We ran PBEsol on BFO (R3c) (opposite spins on successive (0001) layers) and found that its volume is 12.1 Å³ per atom. Measurements on BiFeO3 (R3c) find a volume of 12.46 Å³/atom (298 K, diffraction).

We ran AM05 on lithium hydrogen sulfide (Pmc21) and found that its volume is 16.1 Å³ per atom. When it is measured, the volume is 15.81 Å³/atom (diffraction).

When ordered W0.5Mo0.5SSe (P-6m2) (-0.5% uniaxial deformation along [1-100]) is calculated with GFN1-xTB (tight binding) (remark: doubtful: it relaxed to a cell whose proportions differ from the given one's by over 8%), the volume is 18.1 Å³ per atom.

When Ta2W2CN3 (Imm2) is calculated with PBEsol, the volume is 10.4 Å³ per atom.

When CaSn2AsBi (P3m1) is calculated with PET-OMAD-S (machine-learned potential), the volume is 29.7 Å³ per atom.

We ran PET-MAD-S 1.6 (machine-learned potential) on Ti3VC2N2 (Cm) and found that its volume is 9.6 Å³ per atom.

We ran PBEsol on half-Heusler LuNiSb and found that its volume is 19.6 Å³ per atom. Experiment gives it a volume of 20.04 Å³/atom (diffraction).

When WC-type tungsten mononitride ((0001) in-plane biaxial strain of -1%) is calculated with LDA, the volume is 9.8 Å³ per atom. When unstrained WN (P-6m2) is measured, the volume is 10.23 Å³/atom (diffraction).

We ran PET-OMat-S (machine-learned potential) on ordered Ta0.125Nb0.875C (P2/m) ((001) in-plane biaxial strain of +1%) and found that its volume is 11.5 Å³ per atom.

When Bi (P4/nmm) (at 2 GPa) is calculated with PBEsol (remark: doubtful: the cell may not be fully relaxed), the volume is 32.1 Å³ per atom. In the lab, Bi (R-3m) at ambient pressure shows a volume of 35.38 Å³/atom (diffraction).

When AlBP2 (P-3m1) is calculated with PBE+D3(BJ), the volume is 14.2 Å³ per atom.

We ran PBE on Ti3Pb3S2O2 (C2) and found that its volume is 20.2 Å³ per atom.

We ran MACE-MPA-0 (machine-learned potential) on ordered Mg0.5Zn0.5Al2O4 (F-43m) (-1% uniaxial deformation along [001]) and found that its volume is 9.7 Å³ per atom.

We ran PET-OMat-S (machine-learned potential) on PtCoNiPdSi8 (R3m) and found that its volume is 14.6 Å³ per atom.

When ordered In0.25Ga0.25Al0.5N (P3m1) is calculated with PW91, the volume is 12.2 Å³ per atom.

When NiZnSn2 (P-3m1) ((0001) in-plane biaxial strain of -2%) is calculated with PBEsol, the volume is 18.2 Å³ per atom.

When CaMgB8 (Pmn21) ((001) in-plane biaxial strain of -1%) is calculated with PBE, the volume is 9.3 Å³ per atom.

We ran PBE on Mg4SnSe4Te (R3m) and found that its volume is 23.4 Å³ per atom.

We ran r2SCAN on fluorite-type ScH2 (Fm-3m) (+3% biaxial strain in the (001) plane) and found that its volume is 9.4 Å³ per atom. Measurements on unstrained ScH2 (Fm-3m) find a volume of 9.12 Å³/atom (diffraction).

When Sb2AsPF (C2/m) is calculated with PBE+D3(BJ), the volume is 21.7 Å³ per atom.

We ran SevenNet-0 (machine-learned potential) on TiAgAl2 (P4/mmm) (at a pressure of 1.5 GPa) and found that its volume is 16.3 Å³ per atom.

We ran PET-OMat-S (machine-learned potential) on GeBi2Se2Te2 (I-4m2) (at 4 GPa) and found that its volume is 29.2 Å³ per atom.

When ordered Ge0.75Si0.25 (P-4m2) is calculated with GFN1-xTB (tight binding), the volume is 23.7 Å³ per atom.

We ran GFN1-xTB (tight binding) on In2Al4NAs5 (P3m1) and found that its volume is 21.2 Å³ per atom.

We ran PBEsol on lithium zinc thiophosphate (I-4) and found that its volume is 20.8 Å³ per atom. Experimentally, it has a volume of 20.96 Å³/atom (diffraction).

We ran SevenNet-l3i5 (machine-learned potential) on Ga3PAsSb (P3m1) and found that its volume is 24.5 Å³ per atom.

We ran PBE on wurtzite indium(III) phosphide (P63mc) (+4.5% uniaxial deformation along [0001]) and found that its volume is 27.1 Å³ per atom. As measured, unstrained InP (F-43m) has a volume of 25.03 Å³/atom (diffraction).

We ran PBEsol on Ag5CuSn2 (Pm) and found that its volume is 17.5 Å³ per atom.

We ran revTPSS on rutile germanium oxide (P42/mnm) ((001) in-plane biaxial strain of +1%) and found that its volume is 9.5 Å³ per atom. In experiments on unstrained GeO2 (P42/mnm), the volume is 9.26 Å³/atom (diffraction).

We ran rSCAN on LiPtF6 (R-3) ((0001) in-plane biaxial strain of +1.5%) and found that its volume is 11.9 Å³ per atom.

We ran MACE-MPA-0 (machine-learned potential) on Ce2ZrO6 (Immm) ((100) in-plane biaxial strain of +1%) and found that its volume is 13.0 Å³ per atom.

When silicon dioxide (I41/amd) ((100) in-plane biaxial strain of +4.5%) is calculated with PBEsol, the volume is 9.2 Å³ per atom. In the lab, unstrained SiO2 (P3221) shows a volume of 12.57 Å³/atom (diffraction).